Simulation summary

PBEsol+SOC run on VCsCl3 (P6_3/mmc) finished: largest spin moment on one atom = 2.066 μB, largest orbital moment on one atom, in size = 0.033 μB [experiment: ordered moment = 1.97 μB (for V, neutron diffraction)]
GFN1-xTB (tight binding) run on SiGe4 (R-3m), -2% biaxial strain in the (11-20) plane finished: calculated band gap = 0.00 eV [experiment: unstrained Ge0.8Si0.2 (alloy, Fd-3m): band gap = 0.86 eV (single crystal)]
DFT-LDA run on PbBa2Te3 (P-3m1) finished: elastic constant C13 = 35.80 GPa, elastic constant C33 = 58.94 GPa, elastic constant C44 = 36.78 GPa, Poisson's ratio (Hill average) = 0.290, longitudinal speed of sound in a polycrystal = 3.325 km/s, transverse speed of sound in a polycrystal = 1.808 km/s
LMBJ run on WSr3O6 (C2/m) (remark: doubtful) finished: mean electron effective mass = 1.59 electron masses
HSE run on CuPt4NiCo4 (Cm), at 1.5 gigapascals finished: density of states within about 0.2 eV of the Fermi level = 0.339 states/eV per atom, spin polarisation near the Fermi level = -20.79 %, largest spin moment on one atom = 2.301 μB
GGA-PBEsol run on Ni4Te3SO4 (I4mm), spin-polarized, FM finished: density of states within about 0.4 eV of the Fermi level = 0.652 states/eV per atom, spin polarisation near the Fermi level = -12.23 %, largest spin moment on one atom = 0.878 μB
GGA-PBEsol run on CoTaHfSi2 (I-4m2) finished: density of states within about 0.2 eV of the Fermi level = 0.971 states/eV per atom, spin polarisation near the Fermi level = -12.00 %, largest spin moment on one atom = 0.703 μB, magnetocrystalline anisotropy per volume (positive for an easy axis) = 0.479 MJ/m³, orbital moment of the most magnetic element = 0.023 μB
SCAN+rVV10 run on Ti2ZrBaO7 (C2) finished: mean electron effective mass = 2.18 electron masses